First-principles data

Mo1 Re1 Se4, atomically thin sheet
functional: PBE
remark: doubtful: it includes the strain energy of another functional's geometry
ΔH_f: -0.40 eV per atom

Al2 As2 Ga1 P1 (Imm2, No. 44)
functional: PBEsol
cell volume per atom: 22.0 Å³ per atom

Al2 La1 O6 Y1 (P4/mmm, No. 123)
functional: PBEsol
cell volume per atom: 10.3 Å³ per atom

rock salt manganese sulfide
functional: PBE
remark: not the ground state
C12: 24.16 GPa
C44: 37.19 GPa
maximum atom-resolved spin moment: 3.965 μB
ν_H: 0.203
longitudinal wave speed c_L in a polycrystal: 4.951 km s⁻¹
transverse elastic wave velocity in the polycrystal: 3.023 km s⁻¹
experiment: C12 = 74 GPa (NaCl structure), C44 = 52 GPa (NaCl structure), ordered moment = 4.54 μB (powder, for Mn, 4.2 K, neutron diffraction)

Ca1 H2 In1 N1 (P-6m2, No. 187)
functional: PET-OMAD-S (machine-learned potential)
remark: doubtful: it includes the strain energy of another functional's geometry
ΔH_f: 0.06 eV per atom

Al2 O6 Si1 Sn1 (R3, No. 146)
functional: LDA
remark: doubtful: it includes the strain energy of another functional's geometry
ΔH_f: -2.68 eV per atom

ordered Cs0.5K0.5Cl (R-3m, No. 166), at 6 GPa
functional: PBEsol
cell volume per atom: 28.5 Å³ per atom

La2BiF2Cl (P4mm)
functional: PET-MAD-S 1.6 (machine-learned potential)
ΔH_f: -2.96 eV per atom

Ag4 Ni1 O3 (C2/c, No. 15)
functional: PBE+U
cell volume per atom: 15.2 Å³ per atom

Co2 Hf1 (Fd-3m, No. 227), -1.5% biaxial strain in the (001) plane
functional: MACE-MPA-0 (machine-learned potential)
cell volume per atom: 13.4 Å³ per atom
experiment: unstrained Co2 Hf1 (Fd-3m): volume = 13.68 Å³/atom (diffraction)

Mo1 S1 Te1, atomically thin sheet
functional: PBE
remark: doubtful
electron affinity (EA): 3.39 eV

Al1 In2 N5 Sc2 (R3m, No. 160), +1.2% biaxial strain in the (0001) plane
functional: PBEsol
cell volume per atom: 11.4 Å³ per atom